MnRh2O4 (space group Fd-3m), +4.5% shear strain between [001] and [110] by MACE-MPA-0 (machine-learned potential) => strain energy per atom 3.735 meV per atom, shearing stress (τ) 2.224 GPa
magnesium tin nitride (MgSnN<sub>2</sub>) (space group P3m1, no. 156), at the lattice parameters of MgGeN<sub>2</sub> by DFT-PBE => elastic constant C<sub>33</sub> 317.7 GPa, elastic constant C<sub>44</sub> 29.23 GPa, Voigt-Reuss-Hill Poisson ratio ν<sub>VRH</sub> 0.398, longitudinal wave velocity of the polycrystalline aggregate 7.027 km s⁻¹, transverse sound velocity v<sub>t</sub> of the polycrystalline aggregate 2.892 km s⁻¹, Debye temperature from elastic constants 422.0 K
rhombohedral elemental antimony by DFT (LDA) => volume 29.2 A^3/atom; vs lab value: volume = 29.99 Å³/atom (78 K, diffraction)
GeMg<sub>2</sub>Se<sub>3</sub> (space group P-3m1, no. 164) by DFT-PBE => lowest zone-centre optic mode frequency (negative when imaginary) 51.70 cm⁻¹
WMoO6 (space group P4mm), at 3 GPa by DFT-PBE => a 5.313 Å, c lattice constant 3.989 Å, density ρ 5.542 g/cm^3, average distance from each atom to its closest neighbor 1.819 Å, distance from W to its farthest first-shell neighbor 1.905 Å, ΔV/V<sub>0</sub> -2.547 %
ordered InSbS<sub>1.5</sub>Te<sub>1.5</sub> (space group Cm, no. 8) by DFT-PBEsol (remark: doubtful) => reciprocal of the direction-averaged inverse hole effective mass 0.434 m_e
VFeC (space group P3m1), +1.6% uniaxial strain along [0001] by PW91 => magnetic moment 0.42 μB/atom
Ag<sub>3</sub>In intermetallic (space group P-3m1, no. 164), (0001) in-plane biaxial strain of +2.4% by PET-OMat-S (machine-learned potential) => lowest zone-centre optic mode frequency (negative when imaginary) 51.47 cm⁻¹